H₄SrZn (I4₁/a) was studied in r2SCAN, where its net magnetic moment equals 0.00 μB per atom.
CoIn₅Th (P4/mmm) was studied in r2SCAN, where its width of the hyperbolic range of photon energy equals 0.00 eV, its chroma C* equals 4, its lightness L* equals 84, its redness a* equals -3, its yellowness b* equals 2 and its least plasma energy over polarisations equals 2.46 eV.
Pt₂W (Immm) was studied in r2SCAN, where its density equals 20.95 g/cm³, its energy above competing phases equals -75 meV/atom, its cohesive energy equals 6.79 eV/atom and its states at Fermi level equals 0.55 per eV per atom.
Within r2SCAN, B₄CrV (R-3m) is found to have a net magnetic moment of 0.00 μB per atom.
Within r2SCAN, Ni₃Si₄W (R3) is found to have a volume of 12.1 Å³ per atom.
When Al2LiPt (Fm-3m) is measured, the volume is 13.44 Å³/atom (diffraction). Within PBE, Al₂LiPt (Fm-3m) (compare: mixture) is found to have a volume in PBE of 14.11 Å³ per atom and a formation energy in PBE of -0.822 eV per atom.
Within r2SCAN, BaCCsFO₃ (P-6m2) is found to have a density of 4.18 g/cm³, an energy above competing phases of 6 meV/atom and a cohesive energy of 5.40 eV/atom.
Within r2SCAN+rVV10, Be₂Br₂I₄Zn (Ibam) is found to have a volume of 33.5 Å³ per atom.